DFT results

a CaYPt2(1 1 0) slab (P4/mmm) (film 9.8 angstroms in thickness) was studied in MS-PBEl (remark: doubtful: it includes the strain energy of another functional's geometry), where its surface energy equals 0.95 J m-2.

Neutral Si on the Co site in Fe3CoSi4 (R3) (32-atom supercell, elemental reference states) was studied in r²SCAN (remark: doubtful), where its defect formation energy equals 2.18 eV.

Within r²SCAN+D3(BJ), neutral Nb on the Zr site in ordered ZrTa0.5Nb0.5Te4 (P-3m1) (36-atom simulation cell) is found to have a near-Fermi-level density of states (DOS, window half-width ≈ 0.4 eV) of 0.506 states/eV per atom.

YbRu2Ge2 (I4/mmm) was studied in r²SCAN, where its lattice parameter a equals 4.232 angstrom and its lattice parameter c equals 9.885 angstrom. In experiments on YbRu2Ge2 (I4/mmm), a = 4.212, c = 9.755 Å (single crystal, X-ray powder diffraction).

an Ag2Al(1 0 1) slab (P4/nmm) (film 11.1 angstroms in thickness) was studied in PET-OMAD-S (machine-learned potential), where its surface energy equals 1.11 J m-2.

Within HSE06, a Ga dopant on a Cu site (site 1 of 2) in Cu3PSe4 (Pmn21) (1 out of 12) (remark: doubtful: it includes the strain energy of another functional's geometry) is found to have a substitutional energy of 1.22 eV.

an Os2B3(10-10) slab (P63/mmc) (film 10.1 angstroms in thickness) was studied in r²SCAN, where its near-Fermi-level density of states (DOS, window half-width ≈ 0.2 eV) equals 0.252 states/eV per atom.

The (100) surface of Sc5In2Al (I4/mmm) (6.7 Å film) was studied in r²SCAN+D3(BJ)-ATM, where its calculated bandgap energy equals 0.00 eV.

Within r²SCAN, a Li dopant on an Ir site in IrSn (P-3m1) (1 out of 18) is found to have a substitutional energy of -0.27 eV.

Within PBEsol, Hg substituting for Li in LiAlPb2O6 (R3) (1 in 4) is found to have a calculated widest band gap in the vicinity of the Fermi level of 0.339 eV and a calculated E_gap (HOMO-LUMO) of 0.000 eV.

Within r²SCAN, a SrMg2P2(11-20) slab (P-3m1) (film 6.4 angstroms in thickness) is found to have an ionisation energy of 4.24 eV.

Within r²SCANh, ordered BaZr0.5Ti0.5O3 (Fm-3m) is found to have a calculated widest band gap in the vicinity of the Fermi level of 3.623 eV and a calculated E_gap (HOMO-LUMO) of 3.623 eV. As measured, BaZr0.5Ti0.5O3 (alloy, Pm-3m) has a band gap of 3.3 eV (diffuse reflectance).

AsP3 (P-1) was studied in PET-OMat-S (machine-learned potential) (remark: doubtful: it includes the strain energy of another functional's geometry), where its formation energy per atom equals 0.04 eV per atom.

a Sr2Sb2Te(1 0 0) slab (I4/mmm) (film 6.4 angstroms in thickness) was studied in r²SCAN+SOC (remark: doubtful: it includes the strain energy of another functional's geometry), where its surface energy equals 0.84 J m-2.

A slab model of the (110) surface of MgSc3In2 (thickness ≈ 8 Å, Ga substituted for the outermost In) was studied in HSE06, where its electron work function equals 3.79 eV.

Within PBEsol, an AgCu(1 0 1) slab (P4/nmm) (film 8.3 angstroms in thickness) is found to have a near-Fermi-level density of states (DOS, window half-width ≈ 0.2 eV) of 0.320 states/eV per atom.

Ta2VFe (Fm-3m) was studied in PBEsol, where its bulk modulus B0 equals 230 GPa.

Within r²SCAN-L, an Ir dopant on a Pt site (4-fold site) in Y2FePt3Ge4 (P-4m2) (1 out of 12) (remark: doubtful: it includes the strain energy of another functional's geometry) is found to have a substitutional energy of 0.09 eV.

ordered Ba2.5Sr0.5Zn3Ga (P1) (pair in the middle configuration) was studied in PBEsol, where its near-Fermi-level density of states (DOS, window half-width ≈ 0.4 eV) equals 0.809 states/eV per atom and its pair binding energy (negative = bound) equals -0.004 eV.

a CsH2N(1 1 0) slab (P21/m) (film 9.6 angstroms in thickness) was studied in PBEsol, where its EA equals 1.02 eV.

beta-TaNO (P21/c) was studied in vdW-DF-C09 (remark: doubtful: it includes the strain energy of another functional's geometry), where its formation energy per atom equals -2.33 eV per atom.

Within PBEsol, Cu2GeS3 (Fdd2) is found to have a formation energy per atom of -0.37 eV per atom. In the lab, Cu2GeS3 (Cc) shows a formation enthalpy of -213.7 kJ/mol, or -0.3691 eV/atom (298 K, EMF with Cu4RbCl3I2 solid electrolyte).

A neutral As-on-Ga antisite (site 2 of 3) in Ga3P2As (Cc) (36-atom cell) was studied in r²SCAN+D3(BJ), where its calculated widest band gap in the vicinity of the Fermi level equals 0.561 eV and its calculated E_gap (HOMO-LUMO) equals 0.463 eV.

Within WC, a neutral Cu-on-Pd antisite (site 2 of 4) in Pd9CuIn2 (P4/mmm) (24-atom cell) is found to have a near-Fermi-level density of states (DOS, window half-width ≈ 0.4 eV) of 0.777 states/eV per atom.